DFT results

GGA-PBEsol gives Mg2TiPd9 in P4/mmm a D(E) averaged from about 0.4 eV below to about 0.4 eV above EF of 0.833 states/eV per atom.

r²SCAN+rVV10 predicts that V_Ni⁰ in NiSiP2 in P-4m2 (periodic cell with 32 atoms) has a D(E) averaged from about 0.4 eV below to about 0.4 eV above EF of 0.398 states/eV per atom.

GGA-PBEsol predicts that La2PtSe in P63/mmc has a D(E) averaged from about 0.4 eV below to about 0.4 eV above EF of 0.625 states/eV per atom.

r2SCAN meta-GGA gives a neutral Ga vacancy in Hf5IrGa2 in Fmmm (32-atom cell) a D(E) averaged from about 0.4 eV below to about 0.4 eV above EF of 0.941 states/eV per atom.

HSE06 hybrid DFT gives Bi_Sb in Sr2Au2Sb in Immm (25% Bi-doped) a D(E) averaged from about 0.4 eV below to about 0.4 eV above EF of 0.396 states/eV per atom.

r2SCAN meta-GGA predicts that Fe substituting for Co (4-fold site) in MgCo6AsP3 in P-6m2 (1 in 18) (remark: doubtful: the cells may be in different spin or electronic states, so their differences needn't come from the stated change) has a D(E) averaged from about 0.4 eV below to about 0.4 eV above EF of 0.484 states/eV per atom and a net μ_spin per cell of 6.045 μ_B.

BEEF-vdW gives Ta2W3S9Se in R3m a D(E) averaged from about 0.4 eV below to about 0.4 eV above EF of 0.280 states/eV per atom.

GGA-PBEsol gives Co3Tl2O8 in C2/m a D(E) averaged from about 0.4 eV below to about 0.4 eV above EF of 0.655 states/eV per atom, an electron spin polarization in an energy window around EF of -24.19 %, a Voigt–Reuss–Hill shear modulus of 57.34 GPa, an aggregate Young's modulus Y (VRH) of 153.2 GPa, a maximum zone-centre phonon frequency ω_max of the modelled cell of 623.7 cm⁻¹ and a maximum spin magnetic moment on a single atom of 0.316 μ_B.

HSEsol gives Mg_Nb in C15 NbCo2 in Fd-3m (1 out of 8) a D(E) averaged from about 0.4 eV below to about 0.4 eV above EF of 0.529 states/eV per atom, an electron spin polarization in an energy window around EF of -2.23 %, a net μ_spin per cell of 34.88 μ_B and a maximum spin magnetic moment on a single atom of 2.179 μ_B.

HSE06 hybrid DFT gives YNi3Zn2 in Cmmm a D(E) averaged from about 0.4 eV below to about 0.4 eV above EF of 0.429 states/eV per atom.

As measured, Ni (Fm-3m) has an ordered moment of 0.6 μB (for Ni, reduced to saturation at 0 K). DFT-LDA predicts that hexagonal close-packed nickel has a D(E) averaged from about 0.4 eV below to about 0.4 eV above EF of 1.688 states/eV per atom, an electron spin polarization in an energy window around EF of -64.19 % and a maximum spin magnetic moment on a single atom of 0.589 μ_B.

AM05 predicts that V_Te⁰ (site 3 of 3) in Ag2AlTe3 in Cc (periodic cell with 36 atoms) has a D(E) averaged from about 0.4 eV below to about 0.4 eV above EF of 0.426 states/eV per atom.

LAK predicts that Zr_i⁰ in Zr2Sn in Pnma (periodic cell with 24 atoms) has a D(E) averaged from about 0.4 eV below to about 0.4 eV above EF of 0.713 states/eV per atom.

r2SCAN meta-GGA predicts that V_Al⁰ (5-fold site) in ordered SrPt2Ga0.5Al1.5 in P-4m2 (periodic cell with 30 atoms) has a D(E) averaged from about 0.4 eV below to about 0.4 eV above EF of 0.433 states/eV per atom.

r2SCAN meta-GGA predicts that P_Co⁰ in CoRuP2 in P21/m (periodic cell with 32 atoms) has a D(E) averaged from about 0.4 eV below to about 0.4 eV above EF of 0.381 states/eV per atom.

r²SCAN+D3(BJ) gives O_i⁰ in Ta4Al2CN in P-3m1 (periodic cell with 32 atoms) a D(E) averaged from about 0.4 eV below to about 0.4 eV above EF of 0.286 states/eV per atom.

r2SCAN meta-GGA predicts that V_Ru⁰ (6-fold site) in Hf4Ru7Si6 in Im-3m (periodic cell with 34 atoms) has a D(E) averaged from about 0.4 eV below to about 0.4 eV above EF of 0.644 states/eV per atom.

DFT-LDA gives PdCoGe in P-62m (remark: not the ground state) a D(E) averaged from about 0.4 eV below to about 0.4 eV above EF of 1.135 states/eV per atom, an electron spin polarization in an energy window around EF of -59.81 % and a maximum spin magnetic moment on a single atom of 0.991 μ_B.

HSE06 hybrid DFT predicts that Nb2FeGa3 in P63/mmc has a D(E) averaged from about 0.4 eV below to about 0.4 eV above EF of 0.296 states/eV per atom, an electron spin polarization in an energy window around EF of -17.63 % and a maximum spin magnetic moment on a single atom of 2.652 μ_B.

MS0 gives Pt12AgZn3 in P4/mmm a D(E) averaged from about 0.4 eV below to about 0.4 eV above EF of 0.740 states/eV per atom.

GGA-PBEsol gives Ru_Nb⁰ in TiNb2Ru6Al3 in I4/mmm (periodic cell with 24 atoms) a D(E) averaged from about 0.4 eV below to about 0.4 eV above EF of 0.523 states/eV per atom.

GGA-PBEsol predicts that Mn2Co2Ni5 in C2/m has a D(E) averaged from about 0.4 eV below to about 0.4 eV above EF of 1.458 states/eV per atom, an electron spin polarization in an energy window around EF of -8.84 % and a maximum spin magnetic moment on a single atom of 2.750 μ_B.

HSE06 hybrid DFT predicts that Sn substituting for W in WP2 in C2/m (1 in 12) has a D(E) averaged from about 0.4 eV below to about 0.4 eV above EF of 0.261 states/eV per atom.

r2SCAN meta-GGA gives BaSrLaO3 in C2/c a D(E) averaged from about 0.4 eV below to about 0.4 eV above EF of 0.265 states/eV per atom and a formation energy referenced to the Immm phases of Ba2LaO3 and Sr2LaO3 of 7.280 meV atom⁻¹.